DFT results

Formula & Space group & Case & Functional & Remark & Result & experimental value \\
\hline
C$_{2}$SiZr & R3m & - & PET-OMAD-S+D3(BJ) (machine-learned potential) & - & lowest optical phonon at the zone centre (negative if imaginary) 138.3 cm⁻¹ & - \\
Zr2CSn MAX phase & P63/mmc & - & r2SCAN & - & volume 18 Å³/atom & - \\
D022 Ni$_{3}$V & - & at 6 GPa & PBEsol & - & lattice constant a 3.453 Å; lattice constant c 7.054 Å; density 8.967 g/cm³; mean distance to the nearest neighbour 2.441 Å; shortest distance from Ni to its first shell of neighbours 2.441 Å; longest distance from Ni to its first shell of neighbours 2.468 Å & Ni3V (I4/mmm) at ambient pressure: a = 3.54, c = 7.22 Å (diffraction) \\
ordered Na$_{0.5}$Li$_{0.5}$Cl & P4/mmm & -3% biaxial strain in the (001) plane & WC & - & volume 19 Å³/atom & - \\
Co$_{3}$Fe$_{3}$Ni$_{2}$ & Pmmm & at 4 GPa & PBEsol & - & longest distance from Fe to its first shell of neighbours 2.496 Å; change in volume -1.788 % & - \\
CoO$_{4}$SrY & Cmcm & Amm2 order with 78% unlike pairs & PBEsol & - & formation energy -2.5 eV/atom & - \\
CHf$_{2}$N$_{3}$V$_{2}$ & C2/m & +2% biaxial strain in the (100) plane & MACE-MPA-0 (machine-learned potential) & - & volume 11 Å³/atom & - \\
HfZrTi2Se8 & Pm & - & PBE0 & doubtful: the step to a band edge, which was taken from another method's bands, may not hold here & theoretical smallest direct gap 1.562 eV & - \\
C40 Si$_{2}$W & - & - & PBEsol & - & shear modulus (Hill average) 157.8 GPa; Young's modulus (Hill average) 386.9 GPa; elastic constant C11 454.4 GPa; elastic constant C12 85.95 GPa; elastic constant C13 150.3 GPa; elastic constant C33 438.9 GPa & Si2W (I4/mmm): shear modulus 204 GPa, Young's modulus 468 GPa \\
B2 TaRu & Pm-3m & - & PET-MAD-S 1.6 (machine-learned potential) & - & volume 16 Å³/atom & volume 16.19 Å³/atom (diffraction) \\
Co$_{3}$GePd$_{3}$Si$_{2}$ & P-6 & - & PBEsol & - & volume 13 Å³/atom & - \\
WMo3Te8 & Pmm2 & -2% biaxial strain in the (010) plane & rVV10 & - & volume 26 Å³/atom & - \\
CuAu-ordered Ga$_{0.5}$Al$_{0.5}$As & - & -2% biaxial strain in the (001) plane & GFN1-xTB (tight binding) & - & energy relative to the unstrained cell 4.991 meV/atom; mean in-plane stress, positive in tension -1.804 GPa & - \\
InBAsSb & R3m & - & r2SCAN+rVV10 & - & density of states within about 0.2 eV of the Fermi level 0.337 states/eV per atom; mean Fermi velocity 7.784 10⁵ m/s & - \\
Be$_{3}$CoMnZn$_{3}$ & P-4m2 & - & PBE & doubtful: it includes the strain energy of another functional's geometry & formation energy 0.1 eV/atom & - \\
ordered Hg$_{0.5}$Zn$_{0.5}$Te & P-4m2 & - & PBE & doubtful: the gap is so narrow that the bands may be crossed or inverted & theoretical smallest direct gap 0.039 eV & - \\
CRe$_{3}$Sn & Pm-3m & - & PET-OMat-S (machine-learned potential) & - & shear modulus (Hill average) 66.91 GPa; Young's modulus (Hill average) 185.7 GPa; elastic constant C11 472.9 GPa; elastic constant C12 177.2 GPa; elastic constant C44 36.79 GPa; Poisson's ratio (Hill average) 0.388 & - \\
Fe$_{3}$Ni$_{3}$Pt & R3m & +2.4% biaxial strain in the (0001) plane, other dimensions held & EAM (force field) & - & energy relative to the unstrained cell 13.93 meV/atom; mean in-plane stress, positive in tension 7.412 GPa & - \\
ordered Ga$_{0.75}$Al$_{0.25}$Sb$_{0.5}$As$_{0.5}$ & Cm & - & r2SCAN & - & theoretical band gap 0.0 eV & - \\
rock-salt ScSe & - & - & PBE & - & volume 21 Å³/atom & volume 20.09 Å³/atom (diffraction) \\
ordered InSbSe$_{1.5}$Te$_{1.5}$ & - & two-dimensional crystal & PBE & doubtful & work function 5.4 eV & - \\
ordered Sn$_{0.25}$Si$_{0.25}$Ge$_{0.5}$ & Pmm2 & at 4 GPa & PET-MAD-S 1.6 (machine-learned potential) & - & lowest optical phonon at the zone centre (negative if imaginary) 67.66 cm⁻¹ & - \\
SSe$_{3}$SnZr & - & two-dimensional crystal, +3.6% uniaxial strain along a shortest lattice vector & PBE & doubtful & work function 6.1 eV & - \\
ordered SnS$_{1.5}$Se$_{0.5}$ & Imm2 & -2.4% uniaxial strain along [100] & r2SCAN & - & theoretical band gap 0.8 eV & - \\